{"formula": "ZnSiSb2", "sg": "I-42d", "xc": "HSE06", "remark": "doubtful: it includes the strain energy of another functional's geometry", "enthalpy of formation [eV per atom]": -0.04}
{"formula": "V6Mo3MnCr2", "sg": "Cmmm", "case": "-1.2% axial strain in the [010] direction", "xc": "r2SCAN", "density of electronic states g(E) within roughly 0.4 eV on either side of the Fermi level [states/eV per atom]": 0.754, "energy difference ΔE with respect to the unstrained lattice [meV per atom]": 0.747, "uniaxial stress σ (positive in tension) [GPa]": -1.698}
{"formula": "VAl", "sg": "Cmcm", "xc": "HSE06", "density of electronic states g(E) within roughly 0.2 eV on either side of the Fermi level [states/eV per atom]": 0.310, "average vF [10⁵ m/s]": 4.614}
{"formula": "La2YCu3O6", "sg": "C2/m", "xc": "SOGGA", "computed bandgap energy [eV]": 2.48}
{"formula": "In3AlN3Sb", "sg": "P3m1", "xc": "rMS-RPBEl", "computed bandgap energy [eV]": 0.00}
{"formula": "CaZrPbO5", "sg": "P-1", "case": "+1.2% axial strain in the [100] direction", "xc": "HSE06", "computed direct band gap [eV]": 3.105}
{"formula": "Pd4Mg3In5", "sg": "P-43m", "xc": "LDA", "mean atomic volume [A^3/atom]": 20.3}
{"formula": "K2SnTeO6", "sg": "R3", "xc": "SevenNet-l3i5 (machine-learned potential)", "incompressibility [GPa]": 60}
{"formula": "LaGaSe2", "sg": "P21", "xc": "AM05", "enthalpy of formation [eV per atom]": -1.35}
{"formula": "TiCoCuAl", "sg": "Pmm2", "xc": "PET-OMat-S (machine-learned potential)", "lowest q = 0 optical phonon frequency ν_opt (minus sign if imaginary) [cm^-1]": 109.6}
{"formula": "SrZn5", "sg": "F-43m", "xc": "PET-OMAD-S (machine-learned potential)", "mean atomic volume [A^3/atom]": 18.1, "measured": "SrZn5 (Pnma): volume = 19.59 Å³/atom (diffraction)"}
{"formula": "Ga2Al2PSb3", "sg": "Amm2", "xc": "HSE06", "remark": "doubtful: the gap is so narrow that the bands may be inverted", "harmonic mean of the directional hole effective masses [mₑ]": 0.160}
{"formula": "beta-Nb2C", "sg": "P-31m", "xc": "HSE06", "mean atomic volume [A^3/atom]": 13.8}
{"formula": "Ag2ZnGa", "sg": "I-4m2", "xc": "r2SCAN", "enthalpy of formation [eV per atom]": 0.03}
{"formula": "In5NP4", "sg": "R3m", "case": "-1.5% axial strain in the [0001] direction", "xc": "PBEsol", "remark": "without LO-TO splitting", "ω_max(Γ) [cm^-1]": 499}
{"formula": "Cs2InScS4", "sg": "P-3m1", "xc": "r2SCAN", "mean atomic volume [A^3/atom]": 26.4}
{"formula": "Sc3RbCu2O6", "sg": "C2/m", "xc": "rSCAN", "remark": "doubtful", "harmonic mean of the directional hole effective masses [mₑ]": 2.311}
{"formula": "Ge2SSe3", "sg": "Cm", "xc": "HSE06+D3(BJ)", "computed bandgap energy [eV]": 1.93}
{"formula": "H4NiO2Br2", "sg": "C2/m", "xc": "HSE06", "computed bandgap energy [eV]": 3.52}
{"formula": "WInO4", "sg": "Cmmm", "case": "+3% equibiaxial strain in (001)", "xc": "LDA", "mean atomic volume [A^3/atom]": 12.2}
{"formula": "LiGaSSe", "sg": "R3m", "xc": "rVV10", "lowest q = 0 optical phonon frequency ν_opt (minus sign if imaginary) [cm^-1]": -152.3}
{"formula": "Ni7Ge", "sg": "Fm-3m", "case": "+3.6% equibiaxial strain in (001)", "xc": "HSE06", "remark": "doubtful", "lowest q = 0 optical phonon frequency ν_opt (minus sign if imaginary) [cm^-1]": 115.4}
{"formula": "YPt5Te", "sg": "P4/mmm", "xc": "r2SCAN", "enthalpy of formation [eV per atom]": -0.65}
{"formula": "SrInBi2", "sg": "C2/m", "xc": "vdW-DF-cx", "mean atomic volume [A^3/atom]": 30.9}